First-principles data

We ran r2SCAN meta-GGA on YSc₃O₆ [Ia3̄] and found that its modulus of elasticity in shear is 79 GPa and its E is 207 GPa.
When Li₃PrS₃ [R3̄] is calculated with r2SCAN meta-GGA, the modulus of elasticity in shear is 29 GPa and the E is 72 GPa.
We ran r2SCAN meta-GGA on TaMo [Cmmm] and found that its modulus of elasticity in shear is 78 GPa and its E is 211 GPa.
When Mg₅Cd₆ [Cmmm] is calculated with r2SCAN meta-GGA, the modulus of elasticity in shear is 16 GPa and the E is 44 GPa.
We ran r2SCAN meta-GGA on TaFe2 [P63/mmc] and found that its modulus of elasticity in shear is 103 GPa and its E is 264 GPa. In the lab, TaFe2 (P63/mmc) shows a Young's modulus of 282 GPa (nanoindentation).
When Ag2SiS3 [Cc] is calculated with r2SCAN meta-GGA, the modulus of elasticity in shear is 14 GPa and the E is 39 GPa.
When Ca7Pd2Au2 [Imm2] is calculated with r2SCAN meta-GGA, the modulus of elasticity in shear is 16 GPa and the E is 43 GPa.
When cubic LaAlO₃ is calculated with r2SCAN meta-GGA, the modulus of elasticity in shear is 144 GPa and the E is 352 GPa.